First-principles data

## Ca2Si5N8 [Cc]
r2SCAN+rVV10 results
atomic volume: 12 Å^3/atom

## tetragonal GaNiHf4(210) surface [P4/mcc]
DFT-r2SCAN results
specific surface energy: 2.1 J m⁻²

## orthorhombic manganese tetraboride(101) surface [Pnnm]
DFT-r2SCAN results
specific surface energy: 2.1 J m⁻²

## orthorhombic In5As3S3 [Pmm2], carriers: electrons
DFT-HSE06 results
minimum vertical separation between the two lowest conduction bands near the CBM (HSE06, up to 5 eV): 1.42 eV

## cubic MgHo2Te4(100) surface [Fd-3m]
r2SCAN+rVV10 results
remark: 4f levels left out
ionization potential (IP): 5.6 eV

## monoclinic AsIO5 [Cc]
DFT-r2SCAN results
modulus of rigidity: 14 GPa
modulus of elasticity in tension: 38 GPa

## tetragonal ZrYGe [I4/mmm]
DFT-r2SCAN results
magnetization M: 0.2 Bohr magnetons per atom

## α-hafnium oxide phosphate [C2/m]
r2SCAN+rVV10 results
magnetization M: 0.0 Bohr magnetons per atom

## cubic ScAgCs2Cl6(111) surface [Fm-3m]
band alignment (HSE06, as a correction to r2SCAN+rVV10) results
remark: about 0.8 eV more on a face of like energy
energy difference EC − E(H⁺/H₂) at pH 7 (HSE06, vacuum scale): 1.90 eV

## Ba2SiO4 [Pnma]
DFT-r2SCAN results
atomic volume: 19 Å^3/atom
observed: volume 15.84 Å³/atom (diffraction)

## triclinic Mo6Fe6LaSr11O36 [P1]
r2SCAN+U results
site magnetic moment (max.): 3.94 Bohr magnetons
saturation magnetization: 0.14 T
min(E_non-FM) − EFM: -96 meV per magnetic atom

## monoclinic Ga2InTe3 [C2/m]
r2SCAN+rVV10 results
formation energy per atom: -0.4 eV atom⁻¹

## AgMgGaTe3 [Cm]
DFT-HSE06 results
calculated bandgap: 1.1 eV

## monoclinic RuNiNd2 [P2_1/m]
DFT-r2SCAN results
atomic volume: 22 Å^3/atom

## monoclinic Pt7Rh16Sc [Cm]
DFT-r2SCAN results
ρ_calc: 14.75 g cm⁻³
energy above the lowest-energy combination of other phases: 70 meV per atom
cohesive energy: 5.58 eV atom⁻¹
DOS at the Fermi level: 1.36 per eV per atom

## Ag3BiSe4 [C2/m], (100) surface
r2SCAN+rVV10 results
specific surface energy: 0.6 J m⁻²

## KNa3Al4Te6 [C2/m]
r2SCAN+rVV10 results
atomic volume: 31 Å^3/atom

## In36ReTe17Se18 [P3m1]
r2SCAN+rVV10 results
formation energy per atom: -0.4 eV atom⁻¹

## monoclinic Ca4NF5 [P2/m]
r2SCAN+rVV10 results
modulus of rigidity: 35 GPa
modulus of elasticity in tension: 92 GPa

## AlB2-type yttrium diboride(21-31) surface [P6/mmm]
r2SCAN+rVV10 results
work function Φ: 3.0 eV

## tetragonal SnPa2Sb3 [P-4m2]
DFT-r2SCAN results
bulk resistivity times mean free path, ρ0λ: 22.2 10⁻¹⁶ Ω m²
resistivity–mean free path product along the most favorable axis: 16.5 10⁻¹⁶ Ω m²
worst-axis ρλ product: 70.9 10⁻¹⁶ Ω m²
degree of current spin polarization (negative when minority-spin dominated): 0.00 %

## tetragonal Cd3MgTe4 [P-4m2]
DFT-HSE06 results
calculated bandgap: 1.9 eV

## orthorhombic Ag5PtMg6 [Cmmm]
DFT-r2SCAN results
magnetization M: 0.0 Bohr magnetons per atom

## perovskite sodium antimonate
DFT-r2SCAN results
K0: 150 GPa